Computed values

## NiAg₂Mn₂O₆ (R3), under 4 GPa pressure
DFT-r2SCAN results
largest local magnetic moment (spin contribution): 2.830 Bohr magnetons

## Mn₂Rh₃Ge (P3̄m1), under 6 GPa pressure
DFT-PBEsol results
lattice parameter along the a axis: 4.199 Å
lattice parameter c: 5.154 Å
mass density: 10.37 g/cm³
average nearest-neighbour interatomic distance: 2.565 Å
shortest Rh nearest-neighbour distance: 2.563 Å
longest Rh bond length in the first coordination shell: 2.587 Å

## PdTe₅ (C2/m), -2% isotropic strain within the (001) plane
DFT-PBEsol results
remark: doubtful: it relaxed to a cell whose proportions differ from the given one's by over 8%
D(E) averaged from about 0.2 eV below to about 0.2 eV above EF: 0.354 states/eV per atom
strain energy: 4.959 meV per atom
average in-plane stress (tensile positive): -1.274 GPa

## TiTaAl (P6₃/mmc)
DFT-r2SCAN results
average volume per atom: 16.6 Å³ per atom

## Hf₄AuCuC₂ (P6̄m2)
WC results
remark: doubtful: it includes the strain energy of another functional's geometry
formation energy: -0.62 eV per atom

## CuInSn (F-43m)
DFT-r2SCAN results
lattice parameter along the a axis: 6.352 Å
mass density: 7.699 g/cm³
average nearest-neighbour interatomic distance: 2.751 Å
shortest Cu nearest-neighbour distance: 2.751 Å
longest Cu bond length in the first coordination shell: 2.751 Å

## TiNi₂Ga (P4/mmm), +1.6% isotropic strain within the (001) plane
DFT-r2SCAN results
average volume per atom: 12.9 Å³ per atom
observed: unstrained TiNi2Ga (Fm-3m): volume = 12.71 Å³/atom (diffraction)

## Sr₃TiFe₂O₉ (P4/mmm), ε_[110] = +0.8%, uniaxial
DFT-r2SCAN results
D(E) averaged from about 0.4 eV below to about 0.4 eV above EF: 0.110 states/eV per atom
spin polarisation in the vicinity of the Fermi level: 27.79 %
largest local magnetic moment (spin contribution): 3.413 Bohr magnetons
strain energy: 0.546 meV per atom
uniaxial stress (tension positive): 2.183 GPa

## Sn3C2 (I-4m2)
LDA (VWN) results
remark: doubtful
D(E) averaged from about 0.2 eV below to about 0.2 eV above EF: 0.366 states/eV per atom

## C₈H₆S₂ (P2₁/c)
SCC-DFTB+LJ (tight binding) results
electron effective mass m*: 7.62 m0

## ZnAl₂Se₄ (R3̄m)
r²SCAN-L results
remark: doubtful
electron effective mass m*: 0.19 m0

## Ba4Zr3O10 (I4/mmm)
SevenNet-l3i5+D3(BJ) (machine-learned potential) results
elastic modulus C44: 60.24 GPa
polycrystalline Poisson's ratio ν (Hill average): 0.264
longitudinal sound velocity vl (polycrystalline): 6.200 km/s
aggregate shear-wave velocity VS: 3.513 km/s
Debye temperature from elastic wave velocities: 461.4 K

## In₄Ga₂N₃As₃ (P4̄m2)
DFT-r2SCAN results
average volume per atom: 19.7 Å³ per atom

## VCoSi (P-62m)
DFT-PBEsol results
net spin moment: 0.00 μ_B/atom

## Pb₄H₆Cl₁₀Si₄ (P1̄), ε_[100] = -1.2%, uniaxial
rVV10 results
remark: doubtful
harmonic mean of the directional hole effective masses: 4.426 m0

## Co₄Au (I4/m), nonmagnetic calculation
DFT (LDA) results
D(E) averaged from about 0.4 eV below to about 0.4 eV above EF: 2.283 states/eV per atom
energy relative to the ferromagnetically initialized state: 184.6 meV per Co atom

## HfZrO₂Se₂ (Pmm2), under 8 GPa pressure
MACE-MPA-0 (machine-learned potential) results
average volume per atom: 18.7 Å³ per atom

## Pb₂MgZnS₄ (Pm)
DFT-r2SCAN results
harmonic mean of the directional hole effective masses: 0.885 m0

## Cu4In4Se7S (Imm2)
PET-OMAD-S (machine-learned potential) results
average volume per atom: 23.7 Å³ per atom

## TaWAs₂ (Imm2)
AM05 results
D(E) averaged from about 0.2 eV below to about 0.2 eV above EF: 0.434 states/eV per atom

## Sn₅STe₄ (R3m), +2% isotropic strain within the (112̄0) plane
DFT-PBEsol results
perpendicular strain ε⊥ along the (112̄0) normal: -1.165 %

## Li8ZrSnO8 (Amm2)
DFT (LDA) results
remark: doubtful: it includes the strain energy of another functional's geometry
formation energy: -2.37 eV per atom

## La4PtO8 (Cmmm)
DFT-HSE06 results
formation energy: -2.75 eV per atom

## TiRu4Al3 (P4/mmm)
PET-OMat-S (machine-learned potential) results
formation energy: -0.70 eV per atom